AlN (aluminum nitride), (10-10) surface plane, 8.1-Å-thick slab by optB86b-vdW => calculated band gap 2.53 eV; vs experiment: bulk AlN (adamantine, P63mc): band gap = 6.2 eV (300 K)
hexagonal YAuGe(11-20) surface (space group P63mc), 4.5-Å-thick slab by DFT-r2SCAN (remark: doubtful: it includes the strain energy of another functional's geometry) => surface energy 1.29 J/m2
alpha-magnesium chloride, 2D slab, thickness 1 layer by HSE06@PBE => ionization energy 9.21 eV
bismuthinite (bismuth sulfide) (space group Pnma) by r2SCAN+D3(BJ) => mean electron mass 0.40 m_e; vs experiment: electron mass = 0.76 m_e (polycrystal, 3.4e+19 carriers per cm³, 295 K)
orthorhombic ZrTiSi2(010) surface (space group Pmc21), 10.3-Å-thick slab by DFT (LDA) (remark: doubtful: it includes the strain energy of another functional's geometry) => surface energy 2.69 J/m2
zinc-blende GaP (space group F-43m) by PBEsol+D3 => volume 20.3 Å³/atom; vs experiment: volume = 20.24 Å³/atom (diffraction)
orthorhombic Sn2S3Se (space group Pmc21), 2D slab, thickness 1 layer by PBE+D3 (remark: doubtful) => ionization energy 6.22 eV
tetragonal HfTi2N3 (space group I4/mmm) by PET-MAD-S 1.6 (machine-learned potential) => bulk modulus 239 GPa
rhombohedral CoPd(11-20) surface (space group R-3m), 8.0-Å-thick slab by MEAM (force field) => surface energy 2.04 J/m2
rhombohedral Cd5S3SeTe(11-20) surface (space group R3m), 6.4-Å-thick slab by PBE+D3(BJ) => ionization energy 5.50 eV
rhombohedral InGaAsSb(11-20) surface (space group R3m), 8.5-Å-thick slab by DFT (LDA) => surface energy 0.46 J/m2
monoclinic AgInI4 (space group P2/m) by PBE+D3(BJ) => mean spacing of the layers 6.711 Å
monoclinic B4N3P (space group Cm), substitutional silicon impurity at the boron site (next to 2 N), substituted fraction x = 1/16 by DFT-PBE => substitution energy 4.73 eV
C15 ZrV2 (space group Fd-3m), Nb substituting for Zr, 1 in 8 by DFT-PBEsol => density of states within about 0.4 eV of the Fermi level 1.721 states/eV per atom
monoclinic MoSeTe (space group Pm) by rev-vdW-DF2 => energy of formation -0.40 eV/atom
orthorhombic Au2In4Ag3Sn (space group Amm2) by DFT-PBEsol => energy of formation -0.03 eV/atom
half-Heusler yttrium platinum antimonide by DFT-r2SCAN => calculated widest gap near the Fermi level 0.444 eV, calculated gap between filled and empty levels 0.444 eV; vs experiment: band gap = 0.16 eV (high-temperature resistivity)
monoclinic AlGaAs2 (space group Cm) by DFT-PBE => calculated band gap 1.09 eV
monoclinic In2Al2AsPSb2 (space group Pm) by DFT-PBE => mean distance from As to its 4 nearest neighbours 2.619 Å, mean distance from P to its 4 nearest neighbours 2.546 Å
rhombohedral InGa2AlO6 (space group R3) by vdW-DF-cx (remark: doubtful: it includes the strain energy of another functional's geometry) => energy of mixing from Ga3AlO6 and In3AlO6 in the R3 structure 18.01 meV/atom
monoclinic GeSi2O6 (space group C2), substitutional nitrogen impurity at the oxygen site (site 3 of 3), 4.17% N-doped by DFT-PBE => lattice constant a 8.819 Å, lattice constant b 5.015 Å, lattice constant c 5.580 Å, mean distance from the doped site to its 2 nearest neighbours 1.780 Å, change in volume per atom 0.578 %
CaMgTe2 (space group P3m1) by DFT-PBEsol => energy of formation -1.05 eV/atom
tetragonal TiAu2(110) surface (space group I4/mmm), 12.1-Å-thick slab by MACE-MPA-0 (machine-learned potential) => surface energy 1.08 J/m2
BaPtP (space group P213), Sr substituting for Ba, 1 in 8 by DFT-PBE => density of states within about 0.4 eV of the Fermi level 0.402 states/eV per atom